crystal & space group & functional & result & expt. \\
\hline
CaPd$_2$O$_5$ & P$\bar{1}$, no. 2 & r2SCAN & density 5.36 g/cm³; decomposition energy (negative if stable) 32 meV/atom; atomization energy per atom 4.28 eV atom⁻¹ & - \\
BaSnSi5N8 & Pmn21 & HSE06 & net spin moment 0.0 μ_B/atom & - \\
B2 ScRh & Pm-3m & r2SCAN & formation energy -1.1 eV atom⁻¹ & formation enthalpy = -189 kJ/mol, or -0.9794 eV/atom (powder, direct synthesis calorimetry) \\
RaZn$_3$O$_4$ & P2/c, no. 13 & r2SCAN+rVV10 & density 6.60 g/cm³; decomposition energy (negative if stable) 67 meV/atom; atomization energy per atom 4.14 eV atom⁻¹ & - \\